At the PBEsol level, Ir$_{2}$S$_{3}$ (diiridium trisulfide) (space group Pbcn, no. 60) shows an E$_{f}$ of -0.48 eV atom⁻¹. As measured, it has a formation enthalpy of -234 kJ/mol. At the r2SCAN level, Al$_{4}$RhEuSi$_{2}$ (space group P4/mmm, no. 123) shows a density of states within about 0.4 eV of the Fermi energy of 0.468 states/eV per atom, a spin polarization near the Fermi level of 53.90 % and a maximum local spin moment of 6.456 μB. According to r2SCAN+D4, a (311) slab of Cu$_{2}$O (red copper oxide) (space group Pn-3m, no. 224) (slab thickness = 3.8 Å) has an E$_{vac}$ − E$_{CBM}$ of 4.32 eV. Experiment gives Cu2O (cuprite, Pn-3m) an electron affinity of 3.2 eV. According to optB86b-vdW, a (010)-oriented HfFe$_{2}$Si$_{2}$ surface (space group Pbcm, no. 57) (slab thickness = 13.9 Å) (remark: doubtful: it includes the strain energy of another functional's geometry) has a γ$_{surf}$ of 2.61 J/m^2. At the HSE06 level, S substituting for Br (next to 6 K) in CsK2Br3 (space group P-3m1) (1 in 12) (remark: doubtful) shows a maximum local spin moment of 0.873 μB. At the r2SCAN level, a neutral B-on-Pt antisite defect (12-fold site) in Pt$_{3}$CaB (space group Pm, no. 6) (vs. pure elements, 30 atoms/cell) shows a formation energy of 2.46 eV. At the TM level, a neutral vacant Sn site (8-fold site) in Sn$_{2}$Cd$_{2}$Rb$_{3}$Cs (space group Pm, no. 6) (32 atoms/cell) (remark: doubtful) shows a total spin magnetic moment of the cell of 0.283 μB and a maximum local spin moment of 0.013 μB. According to LDA, a 2D sheet of Sn$_{2}$CdO$_{2}$Br$_{2}$ has a calculated widest gap in the density of states around E$_{F}$ of 2.368 eV and a calculated electronic gap between occupied and empty levels of 2.368 eV. According to r2SCAN+SOC, a (110)-oriented Rb$_{2}$Te$_{5}$ surface (space group C2/m, no. 12) (slab thickness = 6.7 Å) (remark: doubtful: it includes the strain energy of another functional's geometry) has a γ$_{surf}$ of 0.14 J/m^2. According to OFR2, Cd$_{2}$Rb$_{2}$SSe$_{2}$ (space group C2/m, no. 12) has a calculated minimum vertical band gap of 1.396 eV. At the r2SCAN level, a neutral vacant Ni site (site 2 of 3) in Ni$_{9}$Hf$_{2}$Y (space group C2/m, no. 12) (vs. pure elements, 36 atoms/cell) shows a formation energy of 0.97 eV. At the EV93 level, a (100)-oriented In$_{4}$CuPd surface (space group I422, no. 97) (slab thickness = 6.6 Å) shows a work function of 3.64 eV. At the r2SCAN+D3(BJ) level, Zr3S2Te4 (space group R3) shows an average volume per atom of 28.6 A^3/atom. According to SevenNet-l3i5 (machine-learned potential), Cd substituting for V (12-fold site) in V3B2 (space group P4/mbm) (1 in 18) has a ΔE$_{sub}$ of 3.10 eV. At the PBEsol level, Cd replacing Tl (10-fold site) in Tl$_{3}$Sr$_{5}$ (space group Fmmm, no. 69) (sublattice concentration 1/12) shows a density of states within about 0.4 eV of the Fermi energy of 1.089 states/eV per atom. At the MACE-MPA-0 (machine-learned potential) level, Mo replacing W (next to 8 W) in W$_{3}$Ta (space group P4/mmm, no. 123) (sublattice concentration 1/24) shows a ΔE$_{sub}$ of 0.00 eV. According to r2SCAN, macedonite (lead(II) titanate) has a cell length a of 3.867 angstrom and a c lattice constant of 4.364 angstrom. Measurements on it find a = 3.902, c = 4.143 Å (tetragonal perovskite). At the r2SCAN level, CuI2Br (space group P21/m) shows a hole effective mass (harmonic mean over directions) of 1.385 m_0, a VRH shear modulus G of 8.66 GPa, a Young's modulus E in the Hill approximation of 21.88 GPa, an isotropic Poisson ratio (VRH) of 0.263, a longitudinal wave speed c$_{L}$ in a polycrystal of 2.312 km s⁻¹ and a transverse wave speed c$_{T}$ in a polycrystalline solid of 1.310 km s⁻¹. At the PBEsol level, the (100) surface of CaGa3Al (space group I4mm) (6.5 Å film) shows a density of states within about 0.2 eV of the Fermi energy of 0.517 states/eV per atom. At the r2SCAN+SOC level, Ir$_{3}$Ge (space group I4/mcm, no. 140) shows a density of states within about 0.2 eV of the Fermi energy of 0.560 states/eV per atom. At the PBEsol+DMFT level, Re on a lattice site in face-centered cubic palladium (sublattice concentration 1/27) shows a maximum long-time d-shell magnetic moment in the paramagnetic phase of 0.103 μB and a largest instantaneous d-shell magnetic moment of 0.744 μB. According to PBEsol, Ag$_{3}$Pt (space group C2/m, no. 12) (remark: without LO-TO splitting) has a highest phonon wavenumber at q = 0 (without LO–TO splitting) of 192 1/cm. At the PBEsol+D3(BJ) level, a (11-20)-oriented CaCsSbCl$_{6}$ surface (space group P312, no. 149) (slab thickness = 3.5 Å) shows an E$_{vac}$ − E$_{CBM}$ of 3.94 eV. According to HSE06, a neutral W-on-Ta antisite defect (14-fold site) in WTa$_{8}$ (space group I4/mmm, no. 139) (W-rich environment, 27 atoms per supercell) (remark: doubtful: it includes the strain energy of another functional's geometry) has a formation energy of -0.09 eV. At the PBEsol level, Pb replacing Si in tetragonal diplatinum silicide (sublattice concentration 1/8) shows a density of states within about 0.4 eV of the Fermi energy of 0.269 states/eV per atom. At the r2SCAN+SOC level, a neutral S interstitial in SrAc2S2H4 (space group I4/mmm) (45-atom cell, from the pure elements) (remark: doubtful: it includes the strain energy of another functional's geometry) shows a formation energy of -1.46 eV. At the HSE12 level, a neutral vacant Pt site in Ga$_{3}$PtBa (space group I4mm, no. 107) (25 atoms/cell) shows a density of states within about 0.4 eV of the Fermi energy of 0.363 states/eV per atom. At the SOGGA level, Al$_{2}$In$_{4}$P$_{3}$As$_{3}$ (space group R3, no. 146) shows a calculated widest gap in the density of states around E$_{F}$ of 0.633 eV and a calculated electronic gap between occupied and empty levels of 0.633 eV. At the PBEsol level, a neutral vacant O site (site 4 of 5) in KNdW$_{2}$O$_{8}$ (potassium neodymium double tungstate) (space group C2/m, no. 12) (24 atoms/cell) shows a total spin magnetic moment of the cell of 8 μB and a maximum local spin moment of 3.113 μB. According to PBEsol, Ce replacing Nb in beta-niobium hemicarbide (sublattice concentration 1/18) has a density of states within about 0.4 eV of the Fermi energy of 0.619 states/eV per atom. At the PBEsol level, a (100)-oriented RhRuCaC$_{2}$ surface (space group I-4m2, no. 119) (slab thickness = 3.7 Å) shows a γ$_{surf}$ of 1.49 J/m^2. At the LDA level, P replacing As in SC16 gallium monoarsenide (sublattice concentration 1/16) (remark: doubtful: it includes the strain energy of another functional's geometry) shows a ΔE$_{sub}$ of -0.06 eV.